{"formula": "Sn2STe", "sg": "Cm", "case": "(010) surface, 6.4 Å film", "xc": "HSE06@PBE", "remark": "doubtful: the step to a band edge, which was taken from another method's bands, may not hold here", "calculated band gap Eg [eV]": 0.4}
{"formula": "3R-MoSe2", "sg": "R3m", "case": "sheet, 2 layers", "xc": "HSE06@PBE", "calculated band gap Eg [eV]": 1.6, "lab value": "MoSe2 (R3m): optical gap = 1.54 eV (nanostructure, 1 layer, photoluminescence)"}
{"formula": "NbWTe3S", "case": "sheet", "xc": "r²SCAN+rVV10", "calculated band gap Eg [eV]": 0.0}
{"formula": "Cd3ZnSe2Te2", "sg": "Cm", "case": "(010) surface, 4.4 Å film", "xc": "PW91", "calculated band gap Eg [eV]": 2.2}
{"formula": "rhombohedral chromium tribromide", "case": "atomically thin sheet, 2 layers", "xc": "LDA", "calculated band gap Eg [eV]": 1.2, "lab value": "bulk CrBr3 (R-3): optical gap = 1.48 eV (1.6 K, photoluminescence)"}
{"formula": "MoIr", "sg": "P-6m2", "case": "(11-20) surface, 5.5 Å film", "xc": "PW91", "calculated band gap Eg [eV]": 0.0, "lab value": "bulk MoIr (Pmma): band gap = 0 eV (a metal, no gap)"}
{"formula": "BGaAlP3(010)", "sg": "Imm2", "case": "7.2 Å film", "xc": "r2SCAN", "calculated band gap Eg [eV]": 0.4}
{"formula": "GeBi2Te4", "sg": "R-3m", "xc": "LDA (VWN)", "calculated band gap Eg [eV]": 0.5, "lab value": "band gap = 0.18 eV"}